* wurtzite MgTe, (11$\bar{2}$0)-oriented surface, 11.5 Å thick layer: HSE06 calculated energy gap 3.4 eV [measured: bulk MgTe (β, wurtzite, P63mc): band gap 3.49 eV (direct)]
* RuPdSi$_4$ (space group R$\bar{3}$m, no. 166), neutral palladium monovacancy, 24-site supercell, all Δμ = 0 relative to the elemental phases: r2SCAN E$_{form}$ 2.0 eV
* WP, (100) surface slab, ≈11 Å thick, P → C substitution at the outermost P sites: PBE calculated energy gap 0.0 eV
* ScZnAlO$_4$ (space group R3m, no. 160), silver substituting for zinc, 1 out of 4: PBEsol total spin moment m$_s$ of the cell 0.999 μ_B, highest spin moment of any atom 0.372 μ_B
* InGa$_2$As$_2$Sb (space group P3m1, no. 156), selenium substituting for antimony, 1 out of 4: MACE-MPA-0 (machine-learned potential) substitution energy E$_{sub}$ -0.4 eV
* In2Ga3AlP6 (space group P1), neutral In vacancy (site 1 of 2), 24-atom cell, from the pure elements: MACE-MPA-0 (machine-learned potential) E$_{form}$ 2.6 eV
* SnHfO4 (space group I41md), (110) surface, 4.8 Å film: PBE IP 7.8 eV
* rock-salt ScSe, (001)-oriented surface, 13.5 Å thick layer: PBE electronic density of states near the Fermi level (within about 0.2 eV) 0.588 states/eV per atom
* CdSiAs$_2$ (space group R3m, no. 160): LDA electronic density of states near the Fermi level (within about 0.2 eV) 0.305 states/eV per atom, ⟨v$_F$⟩ 3.807 10⁵ m/s
* 15R-ZnS (space group R3m), (11-20) surface, 7.6 Å film: HSE06+D4 calculated energy gap 3.8 eV [measured: bulk ZnS (β, F-43m): band gap 3.54 eV (300 K)]
* AuGaTe$_2$ (space group P3m1, no. 156), (11$\bar{2}$0)-oriented surface, 6.6 Å thick layer: LDA avg. NN distance r$_{NN}$ 2.623 angstrom, slab thickness between the outermost nuclei 5.115 angstrom, minimum interatomic distance 2.558 angstrom
* Y$_2$Se$_3$, 2D form: vdW-DF-C09 IP 6.7 eV
* ordered MnSb$_{0.5}$As$_{0.5}$ (space group P$\bar{6}$m2, no. 187): r2SCAN (remark: doubtful: it includes the strain energy of another functional's geometry) enthalpy of mixing ΔH$_{mix}$ from the P63/mmc end members MnSb and MnAs 45.35 meV per atom
* Fe3MnPtNi (space group P4mm), (110) surface, 5.4 Å film: r2SCAN magnetization M 2.3 μB per atom
* Cu$_2$InGaO$_4$ (space group P$\bar{3}$m1, no. 164): PBEsol compression modulus 150 GPa
* C15 CsBi$_2$: r2SCAN (remark: doubtful) electronic density of states near the Fermi level (within about 0.4 eV) 0.326 states/eV per atom
* ordered Hf$_{0.75}$Zr$_{0.25}$N (space group Pm$\bar{3}$m, no. 221): PET-OMat-S (machine-learned potential) mean atomic volume 12 Å³/atom
* P, substitutional silicon in a sheet, 1 out of 32: PBEsol IP 5.6 eV
* t-HfO$_2$, (100)-oriented surface, 8.9 Å thick layer: PBEsol calculated minimum vertical band gap 3.276 eV [measured: bulk HfO2 (monoclinic, P21/c): smallest direct gap 5.61 eV (powder, 300 K, diffuse reflectance)]
* Bi$_2$O$_2$S (space group I4/mmm, no. 139), (101)-oriented surface, 11.1 Å thick layer: r2SCAN (remark: doubtful: it includes the strain energy of another functional's geometry) E$_{surf}$ 0.4 J m-2
* Ba$_2$SrTi$_3$O$_9$ (space group Amm2, no. 38): r2SCAN calculated largest gap near E$_F$ 2.438 eV, calculated gap between the highest occupied and lowest unoccupied levels 2.438 eV
* Pt$_4$TeS$_3$Se$_4$, 2D form: PBEsol avg. NN distance r$_{NN}$ 2.446 angstrom, geometric thickness (center to center of the outermost atoms) 2.953 angstrom, a-axis lattice constant 7.324 angstrom, average distance between S and its 3 nearest neighbours 2.398 angstrom, average distance between Te and its 3 nearest neighbours 2.638 angstrom
* L12 TiZn$_3$ (space group Pm$\bar{3}$m, no. 221), (111)-oriented surface, 17.8 Å thick layer: RPBE electronic density of states near the Fermi level (within about 0.2 eV) 0.758 states/eV per atom
* BaCdPF (space group P4/nmm, no. 129), (100)-oriented surface, 4.3 Å thick layer: BLYP IP 3.2 eV
* WMoS$_3$Se (space group P3m1, no. 156), neutral sulfur monovacancy (site 2 of 3), periodic cell with 24 atoms: r²SCAN+rVV10 calculated largest gap near E$_F$ 0.242 eV, calculated gap between the highest occupied and lowest unoccupied levels 0.242 eV
* Al$_5$P$_2$As$_2$Sb (space group Imm2, no. 44), tin substituting for phosphorus (site 1 of 2), 1 out of 6: HSE06 calculated largest gap near E$_F$ 1.359 eV, calculated gap between the highest occupied and lowest unoccupied levels 0.000 eV
* periclase (MgO), (001)-oriented surface, 16.8 Å thick layer: PBEsol electron affinity 1.5 eV [measured: MgO (Fm-3m): electron affinity 1.2 eV]
* MgGeAs2 (space group Pna21): PBEsol+D3 (remark: doubtful: it includes the strain energy of another functional's geometry) formation energy -0.2 eV per atom
* zinc-blende AlAs: revPBE+D3(BJ) largest normal-mode wavenumber at the simulation cell's Brillouin-zone center 396.7 cm-1
* In$_2$CS (space group R3m, no. 160): PET-OMat-S (machine-learned potential) softest optical mode frequency at q = 0 (negative if unstable) 66.98 cm-1
* wurtzite AlN (space group P63mc), S substituting for N, 1 in 24: MACE-MPA-0+D3(BJ) (machine-learned potential) substitution energy E$_{sub}$ 2.4 eV
* In$_3$PAsSb (space group Imm2, no. 44): PET-MAD-S 1.6 (machine-learned potential) compression modulus 54 GPa